According to rigid-ion Morse (force field), tetragonal perovskite barium titanate (+1% [001] uniaxial strain) (remark: doubtful) has a volume per atom of 12.9 Å3/atom. In the lab, unstrained BaTiO3 (P4mm) shows a volume of 12.86 Å³/atom (diffraction).
At the DFT (LDA) level, Ga2PSb (R3m) (lattice parameters set to Ga2PAs values) (remark: doubtful) shows a DOS within ~0.2 eV of EF of 0.035 states/eV per atom.
According to r2SCAN+D4, MgSr2TeO6 (P4/mmm) has a volume per atom of 12.8 Å3/atom.
At the PET-MAD-S 1.6 (machine-learned potential) level, rutile TiO2 (P42/mnm) (+3% biaxial strain in the (100) plane) shows a minimum optical phonon frequency ω_min at the Γ point (imaginary modes negative) of -197.2 cm⁻¹.
At the MACE-MPA-0 (machine-learned potential) level, lanthanum titanium scandium oxide (La3Ti2ScO9) (P4/mmm) shows a volume per atom of 12.7 Å3/atom.
According to WC, MnFeCoNi5 (P4/mmm) (on the lattice of MnFePtNi5) has a max. atomic spin moment ms of 3.021 μB.
According to r2SCAN+rVV10, AlB3N4 (Imm2) (at 4 GPa) has a volume per atom of 9.1 Å3/atom.
According to DFT-PBEsol, strontium zinc antimonide (SrZn2Sb2) (P-3m1) (1 GPa) (remark: doubtful) has a DOS within ~0.2 eV of EF of 0.044 states/eV per atom.
According to MACE-MPA-0 (machine-learned potential), RhCo11 (Pmm2) (+1.5% biaxial strain in the (100) plane) has a strain energy of 5.674 meV atom⁻¹ and a mean in-plane stress (negative in compression) of 5.292 GPa.
At the PET-OMat-S (machine-learned potential) level, yttrium ruthenium rhodium silicide (YRu2RhSi2) (Cmmm) (+1.12% [100]/[001] shear strain) shows a strain energy of 0.691 meV atom⁻¹ and a shearing stress of 1.215 GPa.
According to r2SCAN+SOC, NaBi (P4/mmm) has a volume per atom of 28.7 Å3/atom.
At the rev-vdW-DF2 level, zinc oxide (P4_2/mnm) shows a shear modulus (VRH average) of 32.26 GPa, a Hill-averaged Young's modulus of 89.13 GPa, an elastic modulus C11 of 143.7 GPa, an elastic modulus C12 of 99.00 GPa and an elastic modulus C13 of 113.9 GPa. As measured, ZnO (P63mc) has a Young's modulus of 123 GPa. As measured, ZnO (wurtzite, P63mc) has a shear modulus of 46.3 GPa (single crystal, 298 K, Hill average from single-crystal constants, ultrasonic pulse).
At the MACE-MPA-0 (machine-learned potential) level, intermetallic Fe9Co7 (Pm-3m) (-2.4% [110] uniaxial strain) shows a strain energy of 6.170 meV atom⁻¹ and a uniaxial stress σ (positive in tension) of -6.884 GPa.
According to DFT-PBEsol, AgAl (R-3m) (-2% uniaxial strain along [1-100]) has a DOS within ~0.2 eV of EF of 0.338 states/eV per atom, a strain energy of 0.203 meV atom⁻¹ and a uniaxial stress σ (positive in tension) of -0.728 GPa.
At the DFT-PBEsol level, Ti2Sn3O10 (P-421m) shows an electron effective mass m* of 0.37 mₑ.
At the DFT-PBEsol level, a sheet of SnZrSe2Te2 (remark: doubtful) shows a DOS within ~0.2 eV of EF of 0.217 states/eV per atom.
At the PET-OMat-S (machine-learned potential) level, FeSi-type cobalt monosilicide (under biaxial strain of -1% in the (001) plane) shows a strain energy of 2.728 meV atom⁻¹ and a mean in-plane stress (negative in compression) of -4.088 GPa.
According to DFT-PBEsol, L10 CuAu (P4/mmm) has an enthalpy of formation of -0.06 eV per atom. Experiment gives it a formation enthalpy of -18 kJ/mol (at 320 K, by liquid tin solution calorimetry).
At the LAK level, c-hafnium oxide shows a volume per atom of 10.9 Å3/atom. Experimentally, it has a volume of 11.15 Å³/atom (diffraction).
At the DFT-PBE level, rocksalt indium nitride (3 GPa) shows a volume per atom of 13.0 Å3/atom. Experiment gives InN (P63mc) at ambient pressure a volume of 15.39 Å³/atom (diffraction).
At the PET-MAD-S 1.6+D3(BJ) (machine-learned potential) level, B1 aluminum nitride shows a volume per atom of 8.1 Å3/atom. As measured, AlN (P63mc) has a volume of 10.43 Å³/atom (diffraction).
According to DFT-PBEsol, InBSb2 (P3m1) has a volume per atom of 25.3 Å3/atom.
At the PET-OMat-S (machine-learned potential) level, hafnium niobium nitride (HfNbN2) (Imma) (2.5 GPa) shows a volume per atom of 11.3 Å3/atom.
At the PET-MAD-S 1.6 (machine-learned potential) level, gallium indium nitride (GaIn5N6) (Amm2) shows a volume per atom of 14.2 Å3/atom.